PET-OMat-S (machine-learned potential) predicts that VMoCo4 in C2/m has an average volume per atom of 11.7 Å³/atom.

MACE-MPA-0+D3(BJ) (machine-learned potential) gives rh-In2O3 an average volume per atom of 13.0 Å³/atom. In experiments on it, the volume is 12.61 Å³/atom (diffraction).

LDA gives In2GaAs3 in Cm an average volume per atom of 25.7 Å³/atom.

PET-OMat-S+D3(BJ) (machine-learned potential) gives In2Te5 in Cmc21 an average volume per atom of 33.6 Å³/atom. In the lab, In2Te5 (C2/c) shows a volume of 35.19 Å³/atom (diffraction).

PET-OMAD-S (machine-learned potential) predicts that HgZnSSe in P3m1 has an average volume per atom of 23.7 Å³/atom.

PBEsol gives SrEuTi2O6 in Fm-3m an average volume per atom of 11.7 Å³/atom.

PBEsol predicts that TlBiSeTe in R3m has an average volume per atom of 31.2 Å³/atom.

r²SCAN gives MgCdZn2S4 in Cm an average volume per atom of 21.7 Å³/atom.

PBEsol predicts that La2CeIr9 in R3m has an average volume per atom of 17.9 Å³/atom.

PET-OMat-S (machine-learned potential) predicts that γ′-AlCo3 has an average volume per atom of 11.4 Å³/atom.

CHGNet 0.3.0 (machine-learned potential) gives spinel CoRh2O4 an average volume per atom of 11.4 Å³/atom.

PBE predicts that NaLaSn2O6 in Amm2 has an average volume per atom of 13.6 Å³/atom.

SevenNet-l3i5 (machine-learned potential) predicts that Ti2CuAl in Pmmm has an average volume per atom of 15.1 Å³/atom.

PBE predicts that Mg4SnGeSi2N8 in P1 has an average volume per atom of 11.9 Å³/atom.

revPBE gives zinc-blende SiGe in F-43m an average volume per atom of 22.9 Å³/atom.

PET-OMAD-S (machine-learned potential) predicts that InAl2Sb3 in Imm2 has an average volume per atom of 30.8 Å³/atom.

PBEsol gives zinc-blende AlP in F-43m an average volume per atom of 20.5 Å³/atom.

SevenNet-0 (machine-learned potential) gives HfSi2GeO8 in P-1 an average volume per atom of 9.5 Å³/atom.

PET-MAD-S 1.6 (machine-learned potential) gives K9Te3HF2 in P-3m1 an average volume per atom of 29.1 Å³/atom.

PBEsol gives La2CoNi7Zn2 in P-6m2 an average volume per atom of 14.2 Å³/atom.

PBEsol predicts that rock-salt SnTe in Fm-3m has an average volume per atom of 30.9 Å³/atom. When it is measured, the volume is 31.45 Å³/atom (diffraction).

GFN1-xTB (tight binding) predicts that Mo4S5TeSe2 in Pm (remark: doubtful: it relaxed to a cell whose proportions differ from the given one's by over 8%) has an average volume per atom of 18.7 Å³/atom.

PBE+D3(BJ) predicts that W3MoS6Se2 in Cm has an average volume per atom of 18.0 Å³/atom.

PBEsol predicts that Mg6SbPAs2 in Fmm2 has an average volume per atom of 24.3 Å³/atom.